| compound | symmetry | theory | result | measured |
|---|---|---|---|---|
| Au2HfAl | Fm-3m, cubic | PBEsol | cell parameter a 6.541 Å | a = 6.55 Å (Cu2AlMn type, from two-phase alloy of this nominal composition, X-ray powder diffraction) |
| FeB-type LaSi | - | HSE06 | cell parameter a 8.460 Å; unit-cell edge length b 4.001 Å; c-axis lattice parameter 6.058 Å | a = 8.392, b = 3.999, c = 6.062 Å (X-ray diffraction, on the paper's own axes) |
| RhSn2 | I4/mcm, tetragonal | revPBE | cell parameter a 6.530 Å; c-axis lattice parameter 5.791 Å | a = 6.411, c = 5.654 Å (CuAl2 type) |
| filled skutterudite LaRu4Sb12 | - | PBE | cell parameter a 9.392 Å | a = 9.27 Å (filled skutterudite) |
| Dy2S3 | Pnma | rev-vdW-DF2 | cell parameter a 7.248 Å; unit-cell edge length b 3.864 Å; c-axis lattice parameter 15.088 Å | a = 10.609, b = 3.864, c = 10.429 Å (diffraction, on the paper's own axes) |
| tetragonal KO2 | I4/mmm, tetragonal | revPBE+D3 | cell parameter a 3.964 Å; c-axis lattice parameter 6.785 Å | a = 4.033, c = 6.699 Å (tetragonal CaC2 type, 298 K) |
| V5Ge3 | I4/mcm, tetragonal | rVV10 | cell parameter a 9.617 Å; c-axis lattice parameter 4.866 Å | a = 9.566, c = 4.841 Å (polycrystal, powder X-ray diffraction) |
| C15 ScIr2 | Fd-3m | BEEF-vdW | cell parameter a 7.420 Å | a = 7.348 Å (C15) |
| rhodochrosite (MnCO3) | R-3c, rhombohedral | r2SCAN+U | cell parameter a 4.788 Å; c-axis lattice parameter 15.629 Å | a = 4.74, c = 15.54 Å (rhodochrosite) |
| ZrTe3O8 | Ia-3, cubic | r2SCAN+rVV10 | cell parameter a 11.238 Å | a = 11.308 Å (293 K, diffraction) |
| langasite-type Ca3Ga3TaSi2O14 | - | revTPSS | cell parameter a 8.118 Å; c-axis lattice parameter 5.011 Å | a = 8.098, c = 4.977 Å (single crystal, 100 K, single-crystal X-ray diffraction) |
| A15 Mo3Al | - | SCAN | cell parameter a 4.933 Å | a = 4.95 Å (A15) |
| wurtzite CdSe | P63mc, hexagonal | HSE06+D3 | cell parameter a 4.282 Å; c-axis lattice parameter 6.994 Å | a = 6.05 Å |
| NaCl-type KI | - | r2SCAN-L | cell parameter a 7.039 Å | a = 7.066 Å (fcc, 298 K) |
| monoclinic SmPO4 | - | BLYP | cell parameter a 6.480 Å; unit-cell edge length b 7.030 Å; c-axis lattice parameter 8.190 Å; β 125.71 degrees | b = 6.888 Å (diffraction, on the paper's own axes) |
| CsNbB2O6 | Pmn21, orthorhombic | rev-vdW-DF2 | cell parameter a 7.593 Å; unit-cell edge length b 3.981 Å; c-axis lattice parameter 9.740 Å | a = 7.527, b = 3.988, c = 9.717 Å (diffraction, on the paper's own axes) |